{"formula": "AgGa", "sg": "Pm-3m", "xc": "r²SCAN", "remark": "without LO-TO splitting", "highest-frequency Γ mode without LO–TO splitting [cm-1]": 114}
{"formula": "GeSc2TeS3", "sg": "Imm2", "case": "+2.4% biaxial strain parallel to (001)", "xc": "LDA", "cell volume per atom [Å³/atom]": 22}
{"formula": "B1 cadmium(II) oxide", "xc": "PBE", "formation enthalpy [eV/atom]": -1.0, "expt.": "formation enthalpy = -258.2 kJ/mol (fcc, 298 K)"}
{"formula": "NiCo4Mn5", "sg": "P4/mmm", "xc": "PET-OMat-S (machine-learned potential)", "cell volume per atom [Å³/atom]": 12}
{"formula": "Al8Cu6IrRu", "sg": "Cmmm", "case": "uniaxial strain ε = +1% along [100]", "xc": "PBE", "unit-cell parameter a [angstrom]": 6.071, "length of lattice vector b [angstrom]": 22.93, "c lattice constant [angstrom]": 3.100, "crystallographic density Dx [g/cm3]": 6.852, "mean nearest-neighbour distance [angstrom]": 2.582, "distance from copper to the closest atom in its first coordination shell [angstrom]": 2.575}
{"formula": "Cs2SrV4O12", "sg": "P4/mmm", "case": "+3% uniaxial strain along [001]", "xc": "GLLB-SC", "remark": "doubtful", "directionally averaged hole effective mass (harmonic mean) [mₑ]": 3.993}
{"formula": "HfSnO4", "sg": "Pnc2", "xc": "PBE0@PBE", "computed min. direct gap [eV]": 5.525}
{"formula": "In2Ni2AgAu", "sg": "P-6m2", "xc": "PET-OMat-S (machine-learned potential)", "cell volume per atom [Å³/atom]": 17}
{"formula": "NbTaLiNaO6", "sg": "R3", "xc": "SevenNet-l3i5 (machine-learned potential)", "compression modulus [GPa]": 89}
{"formula": "Al3Sc2YN6", "sg": "C2/m", "case": "-1% biaxial strain parallel to (001)", "xc": "PBEsol", "unit-cell parameter a [angstrom]": 5.233, "length of lattice vector b [angstrom]": 9.336, "c lattice constant [angstrom]": 5.281, "crystallographic density Dx [g/cm3]": 4.624, "mean nearest-neighbour distance [angstrom]": 2.044, "distance from yttrium to the closest atom in its first coordination shell [angstrom]": 2.272}
{"formula": "GaTe", "case": "sheet", "xc": "HSE06", "computed energy band gap [eV]": 2.3}
{"formula": "Ga4Se3S", "sg": "R3m", "case": "+1.6% biaxial strain in the (0001) plane, other dimensions held", "xc": "BLYP+D3(BJ)", "computed min. direct gap [eV]": 0.317}
{"formula": "Na7AgO4", "sg": "R-3m", "xc": "PBE+D3(BJ)", "remark": "doubtful", "directionally averaged hole effective mass (harmonic mean) [mₑ]": 3.983}
{"formula": "tetragonal lead titanium oxide", "xc": "GLLB-SC", "directionally averaged hole effective mass (harmonic mean) [mₑ]": 0.596}
{"formula": "B3 magnesia", "xc": "r²SCAN", "cell volume per atom [Å³/atom]": 12, "expt.": "MgO (Fm-3m): volume = 9.28 Å³/atom (77 K, diffraction)"}
{"formula": "tantalum(V) oxide", "sg": "I4/mmm", "case": "at 4 GPa", "xc": "WC", "computed min. direct gap [eV]": 1.685, "expt.": "Ta2O5 (Amm2) at ambient pressure: band gap = 4.0 eV (powder, diffuse reflectance)"}
{"formula": "AlBN2", "sg": "P3m1", "case": "at 16 GPa", "xc": "PBEsol+D3(BJ)", "conduction-band effective mass [mₑ]": 0.46}
{"formula": "PtPb", "sg": "P63/mmc", "case": "+0.5% biaxial strain in the (10-10) plane", "xc": "PET-MAD-S 1.6 (machine-learned potential)", "elastic strain energy [meV per atom]": 0.452, "direction-averaged in-plane stress σip (positive for tension) [GPa]": 0.683}
{"formula": "rock-salt gallium(III) arsenide", "sg": "Fm-3m", "xc": "PET-MAD-S 1.6 (machine-learned potential)", "cell volume per atom [Å³/atom]": 19, "expt.": "GaAs (F-43m): volume = 22.59 Å³/atom (diffraction)"}
{"formula": "PbGe2WO8", "sg": "Cmm2", "xc": "MACE-MPA-0 (machine-learned potential)", "remark": "without LO-TO splitting", "highest-frequency Γ mode without LO–TO splitting [cm-1]": 634}
{"formula": "SnCu4SiO8", "sg": "P2/m", "case": "+1.5% biaxial strain parallel to (001)", "xc": "PBE", "unit-cell parameter a [angstrom]": 5.258, "length of lattice vector b [angstrom]": 2.978, "c lattice constant [angstrom]": 9.806, "crystallographic density Dx [g/cm3]": 5.756, "mean nearest-neighbour distance [angstrom]": 1.908, "distance from tin to the closest atom in its first coordination shell [angstrom]": 2.053}
{"formula": "potassium tantalum oxide", "sg": "Cmcm", "xc": "PBEsol", "formation enthalpy [eV/atom]": -2.5, "expt.": "KTaO3 (perovskite, Pm-3m): formation enthalpy = -1408 kJ/mol (powder, calorimetry)"}
{"formula": "hcp Fe", "sg": "P63/mmc", "xc": "PBEsol", "remark": "doubtful", "cell volume per atom [Å³/atom]": 10, "expt.": "Fe (Im-3m): volume = 11.76 Å³/atom (298 K, diffraction)"}
{"formula": "V2SbAsS6", "sg": "Cm", "xc": "PBE+D3(BJ)", "mean distance between the antimony site and the 3 closest atoms [angstrom]": 2.430}
{"formula": "BST50", "sg": "Amm2", "xc": "PBEsol", "formation enthalpy [eV/atom]": -3.2}
{"formula": "HfCoSi2", "sg": "Immm", "xc": "PBE", "net spin moment [μB per atom]": 0.0}
{"formula": "Mg4STe3", "sg": "P-4m2", "case": "+0.75% biaxial strain in the (001) plane", "xc": "optB88-vdW", "computed min. direct gap [eV]": 2.356}
{"formula": "β′-AgZn", "sg": "Pm-3m", "xc": "r²SCAN", "compression modulus [GPa]": 109}
{"formula": "Cr2SrAs2", "sg": "I4/mmm", "case": "uniaxial strain ε = +2.4% along [001]", "xc": "r²SCAN", "remark": "doubtful: it relaxed to a cell whose proportions differ from the given one's by over 8%", "net spin moment [μB per atom]": 0.0}
{"formula": "SnPbTe2", "sg": "Pmma", "case": "+0.5% biaxial strain parallel to (001)", "xc": "PBE", "computed energy band gap [eV]": 0.0}
{"formula": "SbInNi2O6", "sg": "R3", "xc": "HSE03", "net spin moment [μB per atom]": 0.0}
{"formula": "Ni2Sc", "sg": "Fd-3m", "xc": "SevenNet-l3i5 (machine-learned potential)", "frequency of the lowest Γ-point optical mode (negative values denote imaginary frequencies) [cm-1]": 114.3}